Simulation summary

- TiMoN2 (P-3m1), (10-10) surface, 4.9 Å film: DFT-PBE work function φ 4.22 eV
- K2NiF4-type Ba2RuO4 (I4/mmm), (001) surface, 20.0 Å film: DFT-PBE work function φ 1.86 eV
- ordered Sn0.5Ge0.5 (P63mc, No. 186), (10-10) slab, 3.7-Å-thick slab passivated with hydrogen: DFT-PBE (remark: doubtful: it includes the strain energy of another functional's geometry) surface energy γ relative to the bulk crystal and gas-phase H2 0.358 J/m²
- Ca2SbBr (P-6m2, No. 187), (11-20) slab, t_film = 10.6 Å: PET-OMat-S (machine-learned potential) surface energy per unit area 0.12 J/m²
- K5SnAs3 (P21/c, No. 14): DFT-r2SCAN lattice parameter along the a axis 9.254 Å, b-axis lattice constant 8.313 Å, lattice constant c 17.83 Å [experimental value: a = 9.219 Å (single crystal, 293 K, single-crystal X-ray diffraction, on the paper's own axes)]
- ordered Al0.2Sc0.8N (I4/m, No. 87), (100) slab, t_film = 3.5 Å: DFT-r2SCAN E_vac − E_CBM 2.18 eV
- Ti4Al2CN (P-3m1, No. 164), (11-20) slab, t_film = 4.5 Å: DFT-PBE average nearest-neighbour interatomic distance 2.198 Å, geometric slab thickness excluding atomic radii 2.964 Å, minimum nearest-neighbour distance 1.943 Å
- ordered PbZr0.5Ti0.5O3 (Pmm2, No. 25), In_Pb defect, sublattice concentration 1/8: DFT-PBE (remark: doubtful: it includes the strain energy of another functional's geometry) energy of substitution 1.01 eV